[r²SCAN+rVV10] CdAlBiTe (R3m): enthalpy of formation = -0.25 eV/atom
[G0W0 with the Wannier-Mott model (from r²SCAN)] barium strontium thorium telluride Ba2SrThTe7 (Imm2, no. 44): lowest direct exciton energy (G0W0+BSE) = 1.05 eV
[r2SCAN] scandium bismuth arsenide Sc2BiAs (P63/mmc, no. 194): density ρ = 6.53 g cm⁻³, decomposition energy (negative if stable) = 17 meV atom⁻¹, cohesive energy (E_coh) = 4.51 eV/atom, density of states at the Fermi level = 0.23 per eV per atom
[r2SCAN] C54 titanium disilicide (Fddd, no. 70): V/N = 14.0 Å³/atom; vs observed: volume = 14.14 Å³/atom (diffraction)
[r2SCAN] delafossite YCuO2 (R-3m, no. 166): density ρ = 5.00 g cm⁻³, decomposition energy (negative if stable) = 21 meV atom⁻¹, cohesive energy (E_coh) = 6.00 eV/atom
[r2SCAN] Ca2NiC2 (C2/c): V/N = 17.1 Å³/atom
[HSE06] LaYO2(O2) (Cm, no. 8): computed direct band gap = 5.55 eV, density ρ = 5.75 g cm⁻³, decomposition energy (negative if stable) = 43 meV atom⁻¹
[r2SCAN] wurtzite gallium phosphide (P63mc, no. 186): magnetic moment = 0.00 μB per atom